DFT results

Compound  Space group  Case  experiment  Method  Remark  Volume [Å^3/atom]
calcite-type GaBO3  R-3c, rhombohedral  -  volume 8.53 Å³/atom (100 K, diffraction)  TM  -  8.7
Li2GeSe3  Imm2, orthorhombic  -  -  rev-vdW-DF2  -  23.9
B4CO4  I-4, tetragonal  -  -  DFT-r2SCAN  -  6.7
WIr2Si2  P-3m1, trigonal  -  -  PET-MAD-S 1.6 (machine-learned potential)  doubtful: it relaxed to a cell whose proportions differ from the given one's by over 8%  15.0
Ta2NbIrNi2  I4mm, tetragonal  -  -  DFT-r2SCAN  -  14.7
LaPtIn3  I4mm, tetragonal  -1% biaxial strain parallel to (001)  -  DFT-r2SCAN  -  24.7
Ta2W4Nb  R-3m, rhombohedral  -  -  PET-OMat-S (machine-learned potential)  -  16.9
Zr2Ru3In  P4/mmm, tetragonal  -  -  DFT-HSE06  -  16.8
Nb6MoW3  Amm2  -  -  DFT-PBEsol  -  16.6
Ca3Ag2  P-3m1, trigonal  -  -  DFT (LDA)  -  27.0
Al3BP4  P63mc  -  -  DFT-PBEsol  -  18.0
In6AsP2Sb3  C2/m  -  -  PET-MAD-S 1.6 (machine-learned potential)  -  24.7
TiV3O6  R3, rhombohedral  -  -  DFT-PBEsol  doubtful  9.6
MgCd2ZnSO3  Pm, monoclinic  -  -  DFT-PBEsol  -  15.6
LaIrZn  P-6m2, hexagonal  -  -  DFT (LDA)  -  20.8
SiSe2  I-42d, tetragonal  -  SiSe2 (Ibam): volume 28.25 Å³/atom (diffraction)  TM  -  25.2